AlGaSb₂ [R3m, No. 160], (11-20)-oriented surface, film 8.7 angstroms in thickness by DFT (PBEsol) => VBM depth below vacuum 4.7 eV
NbVN2 [P3m1] by DFT (r2SCAN) => DOS near E_F (about ±0.4 eV) 0.519 states/eV per atom
Si5PC2 [Cm], close pair by DFT (PBE) => DOS near E_F (about ±0.4 eV) 0.200 states/eV per atom, pair binding energy (negative = bound) -0.880 eV
MoWS₂Te₂ [P-6m2, No. 187], neutral Hᵢ defect, vs. pure elements, 24 atoms/cell by r²SCAN+rVV10 (remark: doubtful: it includes the strain energy of another functional's geometry) => formation energy 0.4 eV
lithium metagermanate (Li₂GeO₃) [Cmc2₁, No. 36] by HSE06@PBE => calculated lowest direct band-gap energy E_dir 5.714 eV; vs lab value: optical gap = 6.0 eV
Ga₅InN₆ [P3m1, No. 156], Si_Ga defect (site 1 of 5), 1 out of 15 by DFT (r2SCAN) => unit-cell edge length a 3.230 Å, unit cell dimension c 16.00 Å, average distance from the dopant site to its 4 nearest neighbors 1.789 Å, volumetric strain based on volume per atom -0.392 %
ZrReSi [P31m], Sc substituting for Zr, 1 in 9 by DFT (PBE) => DOS near E_F (about ±0.4 eV) 0.343 states/eV per atom
NbSSe [P-3m1], sheet, 2 layers by PBE+D3(BJ) => cleaving energy 0.6 J m-2
rock salt magnesium sulfide [Fm-3m, No. 225], (110)-oriented surface, film 9.2 angstroms in thickness by r²SCAN+D3(BJ) => calculated VBM–CBM gap 2.0 eV
CuInO2 [R3m], (11-20) surface, 6.9 Å film by DFT (r2SCAN) => VBM depth below vacuum 4.7 eV
hafnium diselenide (HfSe₂), Bi_Hf defect in a sheet, 1 out of 12 by DFT (PBE) (remark: doubtful: it includes the strain energy of another functional's geometry) => substitutional energy 3.6 eV
w-BN [P63mc], (11-20) surface, 6.4 Å film by DFT (r2SCAN) (remark: doubtful: it includes the strain energy of another functional's geometry) => specific surface energy 2.4 J m-2